Simulation summary

According to r2SCAN meta-GGA, A-type neodymia has a mean atomic volume of 15.5 Å3/atom. When Nd2O3 (P321) is measured, the volume is 15.35 Å³/atom (diffraction).
According to the study of a defect (r2SCAN, against HSE06's band edges), the C interstitial in MgCdSi₂P₄ [I-4, no. 82] has an energy of formation of the defect with the Fermi energy at the gap centre, in the growth limit that favours it of 3.87 eV and an interstitial formation energy at mid-gap (elemental reference) of 3.77 eV.
According to r2SCAN meta-GGA, Sr₂Si₃ [Cmcm, no. 63] has a ΔEf of -0.45 eV atom⁻¹.
According to the study of a defect (r2SCAN+rVV10, along one configuration coordinate), N incorporated on the O sublattice in O1-nickel dioxide has a HR factor of the defect of 2.7 and a room-temperature linewidth of the acceptor emission band of 0.27 eV.
At the r2SCAN meta-GGA level, Cr₅Te₄Se₄ [C2/m, no. 12] shows a mean atomic volume of 22.9 Å3/atom.
At the DD-RSH-CAM with spin-orbit coupling level, double perovskite Ba₂ScSbO₆ shows a theoretical Eg of 6.94 eV. In the lab, it shows a band gap of 4.2 eV (powder, diffuse reflectance).
According to derived from HSE06+D3, and from the study of doping limits (r2SCAN, against HSE06's band edges), KGe₂N₃ [Cmc2₁, no. 36] has a separation of the n-type and p-type Fermi-level pinning energies of 2.72 eV.
According to r2SCAN (on a learned potential's structures, which DFT didn't relax again where its forces were small, with any size correction from that potential's own relaxations), Sr₅Fe₅O₁₄ [C2/m, no. 12] (ion: O, by: vacancy, directions: 1) (remark: here with no correction for the supercell's size) has an Em(V_O) along the lowest-barrier path of 0.90 eV.
At the a hydrogen-like model (on r2SCAN's band mass) level, interstitial Ga in Cu2GeO3 [Cc] (remark: a hydrogen-like estimate) shows a donor level below the CBM of 0.09 eV and a distance of the deepest charge transition level from the closer band edge of 0.09 eV.
At the r2SCAN+D4 level, PtTeSe [P3m1, no. 156] shows an incompressibility of 55 GPa.
According to band alignment (HSE06, as a correction to r2SCAN+rVV10), a Mg₂CdS₃(010) slab [Cc, no. 9] (atoms: as cut, against: GaAs) has a HSE06 CBO vs. GaAs of 1.48 eV, a HSE06 hole injection barrier from GaAs of 0.71 eV and a HSE06 min(CBO, VBO) vs. GaAs of 0.71 eV.
According to OFR2, CrRh₅ [Cmmm, no. 65] (remark: the magnetic order is undecided) has a magnitude of the spin polarisation of the Fermi-level density of states of 0.00 %.
According to DFT-LDA, MgAg [Pm-3m] has an incompressibility of 83 GPa. Experimentally, it has a bulk modulus of 65.5 GPa (beta', single crystal, 300 K, from single-crystal elastic constants).
According to r2SCAN meta-GGA, Gd₃Ni₂Si₂N₃ [I4/mmm, no. 139] has a ρ of 8.04 g/cc, an energy above the convex hull of competing phases of 8 meV per atom, a cohesive energy Ec of 5.82 eV atom⁻¹ and a DOS(EF) of 0.27 per eV per atom.
At the r2SCAN meta-GGA level, Pd₄₈GaP₁₅ [Cm, no. 8] shows a ΔEf of -0.51 eV atom⁻¹.
According to r2SCAN meta-GGA, an ErSiH(001) slab [Cmcm, no. 63] has a work function Φ of 3.52 eV.